Calculated properties

When unstrained ZrN (Fm-3m) is measured, the volume is 11.99 Å³/atom (diffraction). LDA predicts that rock-salt ZrN (Fm-3m) (-1.5% uniaxial strain along [111]) has a volume of 11.5 Å³ per atom. r2SCAN gives W$_{3}$SnSe$_{4}$Te$_{4}$ (Pmm2) (remark: doubtful: it includes the strain energy of another functional's geometry) a formation energy of -0.13 eV per atom. HLE17 predicts that SiSe$_{2}$ (Ibam) (on the lattice of SiS2) has a calculated smallest direct gap of 2.371 eV. DD-r2SCANH gives BeZn$_{4}$Se$_{3}$Te$_{2}$ (Imm2) a calculated band gap of 2.58 eV.